1. InAlO3 (R32): PBEsol unit-cell parameter a 5.193 angstrom, cell parameter along the c axis 13.62 angstrom, theoretical density 5.944 g/cm3, avg. NN distance r_NN 1.976 angstrom, smallest first-neighbour distance of oxygen 1.929 angstrom, distance from oxygen to the furthest atom in its first coordination sphere 2.076 angstrom
2. ZnSnO3 (R32): r2SCAN θ_D from the mean sound velocity 446.7 K
3. WHfTe4 (P3m1, trigonal): rev-vdW-DF2 calculated E_g 0.00 eV
4. Zr5SiN8 (I-4, tetragonal): PBE calculated E_g 1.61 eV
5. Cu2InGaSe4 (I-4, tetragonal): CHGNet 0.3.0 (machine-learned potential) volume 24.0 Å^3/atom
6. orthorhombic zinc silicon nitride (Pna21, orthorhombic): SCAN electron effective mass 0.32 m₀
7. NiIn2S4 (Fd-3m): PBE (remark: doubtful) volume 21.4 Å^3/atom
8. Hg2AsCl (P3m1, trigonal): PBEsol E_form -0.15 eV/atom
9. NbMo3 (R-3m, rhombohedral), in the WMo3 lattice: PBEsol N(E) within ~0.2 eV of E_F 0.482 states/eV per atom, ⟨v_F⟩ 7.693 10⁵ m/s, directionally averaged bare plasma frequency 7.812 eV, unscreened plasma energy in the basal plane 7.703 eV, intraband plasma energy for polarisation parallel to the c axis 8.028 eV, bulk resistivity × MFP, directional mean 7.600 10⁻¹⁶ Ω m²
10. RbCa4AsO3 (P-6m2, hexagonal), -0.8% [0001] uniaxial strain: PBE unit-cell parameter a 7.435 angstrom, cell parameter along the c axis 4.678 angstrom, theoretical density 2.734 g/cm3, avg. NN distance r_NN 2.398 angstrom, smallest first-neighbour distance of oxygen 2.194 angstrom, distance from oxygen to the furthest atom in its first coordination sphere 2.243 angstrom
11. dwornikite (H2NiSO5), +2% [001] uniaxial strain: PBE volume 9.9 Å^3/atom; vs experiment: unstrained H2NiSO5 (C2/c): volume = 9.50 Å³/atom (diffraction)
12. iron monosulfide (FeS) (P63mc, hexagonal): PBE (remark: doubtful) N(E) within ~0.2 eV of E_F 1.045 states/eV per atom, ⟨v_F⟩ 2.689 10⁵ m/s, ΔE (vs. P63/mmc phase) 12.00 meV per atom
13. Zr4CN3 (Pm-3m), +1.2% biaxial strain in the (001) plane: r²SCAN+D3(BJ)-ATM+SOC N(E) within ~0.2 eV of E_F 0.283 states/eV per atom
14. AgLiTcCl6 (R3, rhombohedral): rVV10 E_form -1.02 eV/atom
15. SrAl2SnO6 (P4/mmm): PBE N(E) within ~0.2 eV of E_F 0.227 states/eV per atom
16. ScAlN2 (R-3m, rhombohedral), under biaxial strain of -1% in the (11-20) plane: vdW-DF-cx volume 9.7 Å^3/atom